InPt<sub>2</sub>Y<sub>2</sub> (P4/mbm, tetragonal)
functional: r2SCAN meta-GGA
magnetic moment: 0.00 μB per atom

PtSmGe<sub>2</sub> (Immm, orthorhombic), (109) slab
functional: r2SCAN meta-GGA
E<sub>surf</sub>: 1.15 J m-2

Fe<sub>4</sub>Li<sub>8</sub>O<sub>11</sub> (P1, triclinic)
functional: PBE0
ΔH<sub>f</sub>: -1.83 eV/atom

Ca5Al2 (Ibam)
functional: r2SCAN meta-GGA
calculated density: 1.89 g/cm3
decomposition energy (negative if stable): 24 meV atom⁻¹
cohesive energy E<sub>c</sub>: 2.68 eV/atom
N(E<sub>F</sub>): 0.34 per eV per atom

magnesium antimonide (P-3m1, trigonal)
functional: r2SCAN meta-GGA
K<sub>0</sub>: 46 GPa
expt.: bulk modulus 38 GPa (trigonal CaAl2Si2-type, 300 K, equation of state fit to powder XRD)

FeMn<sub>3</sub>Ge<sub>4</sub> (R3, rhombohedral)
functional: r2SCAN meta-GGA
K<sub>0</sub>: 91 GPa

In<sub>2</sub>HgTe<sub>2</sub> (Ibam, orthorhombic), (110) slab, alternative slab cut
functional: r2SCAN meta-GGA
remark: perhaps lowered by a distortion
E<sub>surf</sub>: 0.15 J m-2

MgNi2O3 (I4/mmm)
functional: r2SCAN meta-GGA
highest magnetic moment on any atom: 1.58 Bohr magnetons
magnetization: 0.00 T
min(E<sub>non</sub>-FM) − E<sub>FM</sub>: -149 meV per magnetic atom

TlNi<sub>6</sub>Pr<sub>12</sub> (Im-3, cubic), (110) slab, spin polarization neglected
functional: r2SCAN meta-GGA
E<sub>vac</sub> − E<sub>F</sub>: 3.19 eV

MgSiAsP (I2<sub>1</sub>2<sub>1</sub>2<sub>1</sub>, orthorhombic), (102) slab
functional: r2SCAN+rVV10
E<sub>surf</sub>: 0.94 J m-2

Ni<sub>5</sub>Co<sub>2</sub> (C2/m, monoclinic)
functional: r2SCAN meta-GGA
calculated band gap: 0.00 eV

CaBa<sub>2</sub>P<sub>2</sub> (P2<sub>1</sub>/c, monoclinic)
functional: diffusion Monte Carlo on cohesion (with LDA's fixed nodes)
DMC cohesive energy: 3.74 eV/atom

Ni<sub>2</sub>MgSi<sub>2</sub> (Cmcm, orthorhombic), (112) slab, spin polarization neglected
functional: r2SCAN meta-GGA
E<sub>vac</sub> − E<sub>F</sub>: 4.57 eV

Al<sub>3</sub>Zr<sub>3</sub>C<sub>5</sub> (P6<sub>3</sub>/mmc, hexagonal)
functional: r2SCAN meta-GGA
shear strain at maximum shear stress: 18 %
ideal shear strength on the (001) plane along the a axis: 24.6 GPa

CrYTeO<sub>6</sub> (P-31c, trigonal), start: r²SCAN
functional: G0W0@r2SCAN
E<sub>g</sub> (G0W0/r2SCAN): 4.33 eV
minimum direct quasiparticle gap within a single spin channel (G_0W_0, r²SCAN starting point): 4.41 eV
exchange splitting of the conduction band minimum from G0W0 on top of r2SCAN: 0.00 eV
valence band edge spin splitting (G0W0 on r2SCAN): 0.00 eV

Tc<sub>2</sub>VTi (Fm-3m, cubic), double counting: fixed, bands: r2scan, kelvin: 600
functional: r2SCAN+DMFT at 600 K with a fixed double counting
spectral weight on magnetic ions normalised to the total at the poorer edge of the DMFT energy gap, assigned 0 if there is no gap or a broad band sets it: 0.00 %